Computed values

According to HSE06 + SOC, CB electrons in PdSb2F12 in P-1 (remark: The electrons are so heavy that they may hop rather than move in bands, which the calculation assumes) has a max. power factor/τ (T = 300 K) of 12 ×10¹⁰ W/(m K² s), a max. power factor/τ (T = 600 K) of 15 ×10¹⁰ W/(m K² s) and a max. power factor/τ (T = 900 K) of 15 ×10¹⁰ W/(m K² s).

According to DFT-r2SCAN, the In 3d core level of φ-AgIn2 in I4/mcm (reference: indium, in space group 139) has a binding energy E_B (E_F = 0) of 443.87 eV, a core-level binding energy shift of -0.03 eV, a core-level shift in the initial-state approximation of -0.05 eV and a final-state screening contribution to the chemical shift of 0.02 eV.

At the DFT-r2SCAN level, C15 TaCo2 in Fd-3m (at 600 K) (remark: metallic, and in good metals electrons carry most of the heat; the lattice part leaves out scattering by electrons, so may be too high) shows a κ_ph of 7.6 W/m-K, an isotopically pure lattice thermal conductivity of 7.6 W/m-K, a lattice thermal conductivity of a polycrystal with 100 nm grains of 6.1 W/m-K, a phonon thermal diffusivity of 2.4 mm²/s, a volumetric heat capacity at constant volume of 3.17 MJ/(m³ K) and an anharmonic linewidth/frequency (heat-capacity-weighted, %) of 1.1.

At the DFT-r2SCAN level, La2Ti2O7 in C2/m (at 300 K) shows a median MFP of heat-carrying phonons of 12 nm, a median v_g of heat-carrying phonons of 2.7 km s⁻¹ and a median relaxation time of heat-carrying phonons of 4.6 ps.

According to DFT-r2SCAN, Cs5Au3H in I4/mcm has a vibrational Helmholtz energy A_vib at 50 K of 13 meV atom⁻¹, a vibrational Helmholtz energy A_vib at 100 K of -2 meV atom⁻¹, a vibrational Helmholtz energy A_vib at 200 K of -48 meV atom⁻¹, a vibrational Helmholtz energy A_vib at 298 K of -105 meV atom⁻¹, a vibrational Helmholtz energy A_vib at 600 K of -323 meV atom⁻¹ and a vibrational Helmholtz energy A_vib at 1000 K of -673 meV atom⁻¹.

At the DFT-r2SCAN level, Bi2WO6 in C2/m shows a cell volume per atom of 13.8 Å³/atom. In experiments on it, the volume is 14.40 Å³/atom (diffraction).

According to r2SCAN+U, ZnNi4O5 in Immm has a d_NN(Ni–O) of 2.09 Å and a d_NN(Zn–O) of 2.10 Å.

According to r2SCAN+rVV10 and r2SCAN, CdBe4Te5 in I-4m2 has a ν of the strongest IR band of 438 cm-1, an IR intensity of the most intense mode of 2057 km/mol, a total intensity of the IR-active modes of 3379 km/mol and a maximum polar-mode LO frequency ω_LO of 504 cm-1.